Compound & Symmetry & Case & experiment & Functional & Remark & Result \\
\hline
IrCu2Al4 & Cmmm & - & - & HSE12s+SOC & - & volume 14 A^3/atom \\
SrAg$_{2}$S$_{2}$ & P$\bar{3}$m1, no. 164 & - & - & MS1 & - & hole eff. mass (directional harmonic avg.) 0.463 m₀ \\
ordered Sr$_{1.5}$Ca$_{0.5}$NCl & R$\bar{3}$m, no. 166 & - & - & DFT-PBEsol & - & volume 21 A^3/atom \\
Mg$_{3}$Hf$_{2}$ZrIr$_{3}$Al$_{3}$ & Imm2, no. 44 & - & - & DFT-PBEsol & - & theoretical band gap E$_{g}$ 1.0 eV \\
HgGeSb$_{2}$ & R$\bar{3}$m, no. 166 & - & - & DFT-HSE06 & without LO-TO splitting & highest-frequency Γ mode without LO–TO splitting 132 1/cm \\
YZrF$_{6}$ & Fm$\bar{3}$m, no. 225 & uniaxial strain ε = +0.5% along [110] & - & DFT (LDA) & - & theoretical band gap E$_{g}$ 0.0 eV \\
KNa$_{2}$Au$_{3}$BiSb & R3m, no. 160 & - & - & SOGGA & - & volume 25 A^3/atom \\
Ba2SrSiO5 & I4/mcm & - & - & optB88-vdW & doubtful & hole eff. mass (directional harmonic avg.) 1.191 m₀ \\
ZrPt2Zn & P4/mmm & - & - & HSE12s & - & bulk elastic modulus 186 GPa \\
Rh$_{2}$PtCu$_{3}$ & Amm2, no. 38 & +6.75% shear deformation between [100] and [010] & - & DFT-PBEsol & without LO-TO splitting & highest-frequency Γ mode without LO–TO splitting 257 1/cm \\
skutterudite IrSb$_{3}$ & - & -1.6% (111) biaxial strain & unstrained IrSb3 (Im-3): thermal conductivity 16 W/(m K) (300 K); unstrained IrSb3 (skutterudite, Im-3): thermal conductivity 20 W/(m K) (polycrystal, 298 K, hot-pressed), thermal conductivity 17.7 W/(m K) (polycrystal, 298 K, hot-pressed) & DFT-PBEsol & - & frequency of the lowest Γ-point optical mode (negative values denote imaginary frequencies) 79.65 1/cm; lattice thermal conductivity (κ$_{xx}$ + κ$_{yy}$ + κ$_{zz}$)/3 at room temperature 18.14 W/(m·K); in-plane (⊥ c) lattice thermal conductivity at room temperature 18.20 W/(m·K); c-axis phonon thermal conductivity κ$_{ph}$ at room temperature 18.02 W/(m·K); average κ$_{L}$ at room temperature (isotopically pure) 18.30 W/(m·K) \\
TiRhCu$_{2}$ & I4/mmm, no. 139 & - & - & PBEsol+SOC & - & DOS near E$_{F}$ (about ±0.2 eV) 0.414 states/eV per atom \\
hexagonal BN & - & +4.5% shear deformation between [11$\bar{2}$0] and [1$\bar{1}$00] & BN (hexagonal (layered), P63/mmc): smallest direct gap 6.42 eV (film, 300 K, photocurrent excitation spectroscopy) & HISS & - & theoretical E$_{g}$^dir 6.614 eV \\
HgZn2S3 & P63mc & - & - & DFT-PBEsol & - & C$_{13}$ 48.01 GPa; C$_{33}$ 137.7 GPa; C$_{44}$ 22.34 GPa; Poisson's ratio (Voigt–Reuss–Hill average) 0.336; polycrystalline longitudinal sound velocity 4.309 km/s; transverse wave speed c$_{T}$ in a polycrystalline solid 2.142 km/s \\
Pb3CdSnTe5 & R3m & - & - & DFT-r2SCAN & - & volume 33 A^3/atom \\
Sr6S5Se & C2/m & +2.25% biaxial strain in the (001) plane, other dimensions held & - & DFT-HSE06 & - & theoretical E$_{g}$^dir 3.842 eV; average in-plane stress (tensile positive) 2.411 GPa \\
Hf$_{3}$S$_{2}$Se$_{2}$Te$_{2}$ & P3m1, no. 156 & -2.25% (0001) biaxial strain & - & HSE06+D3(BJ) & - & DOS near E$_{F}$ (about ±0.2 eV) 0.173 states/eV per atom; strain energy 10.51 meV atom⁻¹; average in-plane stress (tensile positive) -2.993 GPa \\
ZrNbMo$_{2}$Ge$_{2}$ & P4mm, no. 99 & - & - & HSEsol & - & volume 16 A^3/atom \\
SrPt2GaAl & I-4m2 & - & - & DFT-PBEsol & - & frequency of the lowest Γ-point optical mode (negative values denote imaginary frequencies) 93.14 1/cm; ab-plane electron-phonon resistivity at room temperature 10.05 μΩ-cm; c-axis ρ$_{e}$-ph at room temperature 19.67 μΩ-cm; total EPC strength λ 0.377; electron mean free path at room temperature 9.756 nm \\
AlBN$_{2}$ & R3m, no. 160 & at 4.5 GPa & - & DFT-r2SCAN & doubtful & c-axis phonon thermal conductivity κ$_{ph}$ at room temperature 43.68 W/(m·K) \\
Rb$_{3}$HCl$_{2}$ & P$\bar{3}$m1, no. 164 & - & - & GAM & - & electron band mass 0.48 m₀ \\
V$_{2}$Al$_{3}$ & C2/m, no. 12 & - & - & DFT-r2SCAN & - & formation energy per atom -0.3 eV/atom \\
TaCrSiC$_{3}$ & P3m1, no. 156 & at the lattice parameters of TaMoSiC$_{3}$ & - & PBEsol+DMFT & - & largest persistent d-electron local moment in the paramagnet 1.873 μ_B; instantaneous d-shell moment (maximum over sites) 2.514 μ_B \\
TiTe & I4$_{1}$md, no. 109 & at the lattice parameters of HfTe & - & SOGGA11 & without LO-TO splitting & highest-frequency Γ mode without LO–TO splitting 202 1/cm \\
ordered Cd$_{0.4}$Zn$_{0.6}$S$_{0.6}$Te$_{0.4}$ & Cm, no. 8 & - & - & DFT-PBEsol & - & electron band mass 0.10 m₀ \\
TiIr$_{2}$Cu & P4/mmm, no. 123 & - & - & HSE12 & - & DOS near E$_{F}$ (about ±0.2 eV) 0.567 states/eV per atom; mean carrier speed at the Fermi energy 4.172 10⁵ m/s \\
ZnIn2Te2Se2 & C2 & - & - & DFT-HSE06 & - & mass density 5.382 g cm⁻³; average nearest-neighbour interatomic distance 2.589 angstrom; unit-cell edge length a 8.393 angstrom; unit-cell parameter b 12.01 angstrom; c lattice constant 6.032 angstrom; cell angle beta (conventional cell) 134.0 degrees \\
RbOsF$_{6}$ & R$\bar{3}$m, no. 166 & at the lattice parameters of CsOsF$_{6}$ & - & HSE12 & - & frequency of the lowest Γ-point optical mode (negative values denote imaginary frequencies) 20.40 1/cm \\
CaPd$_{2}$Ga$_{3}$ & P6/mmm, no. 191 & - & - & PET-OMAD-S (machine-learned potential) & - & bulk elastic modulus 95 GPa \\
SnPbGe$_{2}$Si$_{2}$ & P$\bar{1}$, no. 2 & - & - & DFT-HSE06 & - & formation energy per atom 0.2 eV/atom \\
Hf3Ga5 & Pmmm & - & - & DFT-r2SCAN & without LO-TO splitting & highest-frequency Γ mode without LO–TO splitting 217 1/cm \\
ZrNb & P4/nmm, no. 129 & - & - & DFT-PBEsol & - & DOS near E$_{F}$ (about ±0.2 eV) 1.437 states/eV per atom; mean carrier speed at the Fermi energy 3.913 10⁵ m/s; orientationally averaged unscreened plasma frequency 6.161 eV; Drude ħω_p (ab-plane component) 6.631 eV; ρ$_{0λ}$ averaged over transport directions 5.921 10⁻¹⁶ Ω m²; in-plane ρλ product 5.069 10⁻¹⁶ Ω m² \\